Calculated properties

| compound | space group | system | functional | mean atomic volume [Å³ per atom] | measured |
|---|---|---|---|---|---|
| Tl2Ga2SeTe3 | Fmm2, #42 | - | DFT (PBEsol) | 28.4 | - |
| PdAl2 | Fm-3m, #225 | - | DFT (PBEsol) | 17.0 | - |
| W2MoTaS8 | P-6m2, #187 | - | PBE+D3(BJ) | 17.7 | - |
| YInN2 | R-3m | - | DFT (PBE) | 13.8 | - |
| TaN | P63/mmc | -3% biaxial strain in the (0001) plane | r2SCAN meta-GGA | 10.3 | unstrained TaN (P63/mmc): volume = 9.89 Å³/atom (diffraction) |
| In2NP | P-4m2, #115 | - | PBE+D3(BJ) | 20.1 | - |
| Fe4SnSi3 | R3 | - | DFT (PBEsol) | 12.1 | - |
| In2PbP2 | Cmcm, #63 | - | PET-OMAD-S (machine-learned potential) | 24.0 | - |
| ditungsten carbide (W2C) | P-31m, #162 | (10-10) in-plane biaxial strain of +1.2% | DFT (PBEsol) | 12.5 | - |
| K2AuYCl6 | Fm-3m, #225 | - | r2SCAN meta-GGA | 29.9 | - |
| ordered PbSe0.5Te0.5 | R-3m, #166 | (0001) in-plane biaxial strain of -1% | PET-MAD-S 1.6 (machine-learned potential) | 32.1 | - |
| PbSi2C3 | P3m1, #156 | - | PW91 | 13.2 | - |
| Mg2Cd4ZnS7 | R-3m, #166 | (0001) in-plane biaxial strain of -2% | DFT (PBE) | 18.9 | - |
| InAl2N3 | Cmc21, #36 | (001) in-plane biaxial strain of +1% | r2SCAN meta-GGA | 12.0 | - |
| Sc2CaHfO6 | R-3, #148 | external pressure of 3 GPa | DFT (PBEsol) | 12.9 | - |
| NiInSn | Amm2, #38 | - | DFT (PBEsol) | 18.9 | - |